DFT results

BaMnSb2 (space group I4/mmm), +1.2% (100) biaxial strain by GGA-PBEsol -> magnetic moment per atom 0.00 Bohr magnetons per atom
antiperovskite Fe3RhN (space group Pm-3m) by r²SCAN -> magnetic moment per atom 1.92 Bohr magnetons per atom; vs lab value: net moment = 1.66 μB/atom (from the saturation magnetisation)
CaTi4O8 (space group R-3m) by GGA-PBE -> magnetic moment per atom 0.08 Bohr magnetons per atom
CoTi2Al (space group R3m), in the unit cell of CoCu2Al by GGA-PBE -> magnetic moment per atom 0.03 Bohr magnetons per atom
Co3Pd (space group P-6m2) by GGA-PBEsol -> magnetic moment per atom 1.33 Bohr magnetons per atom
MnCoPtNi5 (space group Pmmm), -1.5% (001) biaxial strain by optB88-vdW -> magnetic moment per atom 0.98 Bohr magnetons per atom
TiTaO4 (space group I-4m2), +2% [100] uniaxial strain by GGA-PBE -> magnetic moment per atom 0.13 Bohr magnetons per atom
MgCd3MnO6 (space group R-3c) by PBE+U -> magnetic moment per atom 0.00 Bohr magnetons per atom
L12 PtNi3 by LDA -> magnetic moment per atom 0.52 Bohr magnetons per atom; vs lab value: saturation moment per atom = 0.415 μB (Cu3Au type, 0 K, ordered state)
CaCeRu2O6 (space group R32), at 2 GPa by SCAN -> magnetic moment per atom 0.20 Bohr magnetons per atom
CoCu (space group P-6m2) by LDA (VWN) -> magnetic moment per atom 0.75 Bohr magnetons per atom
Cr2MnSb3 (space group P-3m1), +1% (0001) biaxial strain by GGA-PBEsol -> magnetic moment per atom 1.34 Bohr magnetons per atom
Lu2FeCoC2 (space group Pmmm), +2.4% (100) biaxial strain by GGA-PBEsol -> magnetic moment per atom 0.27 Bohr magnetons per atom
CoAg2Al3 (space group P3m1), -2% [1-100] uniaxial strain by GGA-PBE -> magnetic moment per atom 0.09 Bohr magnetons per atom
FeNiF4 (space group Cmmm) by HSEsol -> magnetic moment per atom 0.33 Bohr magnetons per atom
FeCuCdAl (space group P4mm), at 8 GPa by GGA-PBE -> magnetic moment per atom 0.53 Bohr magnetons per atom